Computed values

Within SevenNet-l3i5 (machine-learned potential), BaSrCa2Nb4O12 (space group I4mm) is found to have a cell volume per atom of 14 Å³/atom.

Experiment gives LiZnP (F-43m) a volume of 16.08 Å³/atom (diffraction). Within r²SCAN+D3(BJ), LiZnP (space group F-43m) is found to have a cell volume per atom of 15 Å³/atom.

Within DFT (LDA), 1T-HfS2 is found to have a cell volume per atom of 21 Å³/atom.

Within rev-vdW-DF2, orthorhombic Ge2SSe (space group Pmc21) is found to have a cell volume per atom of 22 Å³/atom.

Experimentally, MnTe (P63/mmc) has a volume of 24.89 Å³/atom (diffraction). Within PET-OMat-S (machine-learned potential), MnTe (space group Fm-3m) (remark: not the ground state) is found to have a cell volume per atom of 24 Å³/atom.

tetragonal Pb4TeSSe2 (space group P4mm) was studied in DFT (PBEsol), where its cell volume per atom equals 29 Å³/atom.

When PbO (Pbcm) is measured, the volume is 19.30 Å³/atom (diffraction). Within PBE+D3(BJ), β-PbO is found to have a cell volume per atom of 19 Å³/atom.

In the lab, CuAl2 (I4/mcm) shows a volume of 14.96 Å³/atom (diffraction). Within PET-OMAD-S (machine-learned potential), monoclinic CuAl2 (space group C2/m) is found to have a cell volume per atom of 14 Å³/atom.